Crystal  Space group  Case  Theory  V/N [Å^3/atom]  experimental value
RbLiSnCl6  P312  at 4 GPa  r²SCAN+D3(BJ)  24.6  -
GaInS2  R3m  -  MACE-MPA-0 (machine-learned potential)  22.6  -
LaRh2Zn3  P6/mmm  -  r²SCAN+SOC  17.4  -
wurtzite cadmium(II) selenide  -  -  DFT-r2SCAN  28.9  volume 28.05 Å³/atom (diffraction)